According to r2SCAN+rVV10, In4CdAs4Se (R3m, No. 160) (T = 600 K) has a heat-carrier mean free path (median) of 66 nm, a median v_g (heat carriers) of 2.0 km s⁻¹ and a median lifetime of the phonons responsible for heat conduction of 29 ps.

According to r2SCAN meta-GGA, the Sr 3d XPS peak of K2NiF4-type distrontium ruthenate (reference: strontium, in space group 225) has a BE relative to E_F of 132.52 eV, a binding energy shift ΔE_B of -1.68 eV, an initial-state shift of -2.78 eV and a final-state contribution to the core-level shift of 1.10 eV.

According to r2SCAN+U, CoKO2 (P4/nmm, No. 129) has a mean atomic volume of 14.3 Å³ per atom. As measured, CoKO2 (P4/nmm) has a volume of 14.36 Å³/atom (diffraction).

At the r2SCAN meta-GGA level, B20 ruthenium monosilicide (remark: signs depend on the cell's orientation) shows a piezoelectric matrix element d14 (strain-charge form) of -8.5 pC/N.